1. hexagonal Rb₂NaBi (space group P6₃/mmc, #194): PBEsol compression modulus 12 GPa
2. tetragonal Ni₂CuGa (space group P4/mmm, #123), at the lattice parameters of Ni₂CuSn: PET-OMat-S (machine-learned potential) compression modulus 81 GPa
3. trigonal MgCd₃Zn₂Te₆ (space group P3m1, #156): PET-OMAD-S+D3(BJ) (machine-learned potential) compression modulus 46 GPa
4. Fe2Co4AlIn (space group P4/nmm): SevenNet-l3i5 (machine-learned potential) compression modulus 199 GPa
5. rhombohedral Co₄Ga₃Sn (space group R3̄m, #166): PBEsol compression modulus 180 GPa
6. tetragonal MnGa₂ (space group I4/mmm, #139): PBEsol compression modulus 146 GPa
7. AlB2-type WB₂: r2SCAN compression modulus 347 GPa; vs experiment: WB2 (P63/mmc): bulk modulus 349 GPa (powder, ultrasonic)
8. cubic Ni₂GeS₄ (space group Fd3̄m, #227): PBEsol compression modulus 100 GPa
9. tetragonal Ir₅InAl₄ (space group P4/mmm, #123): HSE06 compression modulus 237 GPa
10. orthorhombic Hf₂Rh₄NiPd (space group Cmmm, #65): PET-OMat-S (machine-learned potential) compression modulus 202 GPa
11. InGa3P2Sb2 (space group Cmm2): r2SCAN compression modulus 63 GPa
12. tetragonal TlHBr₂ (space group I4/mcm, #140): PBEsol compression modulus 18 GPa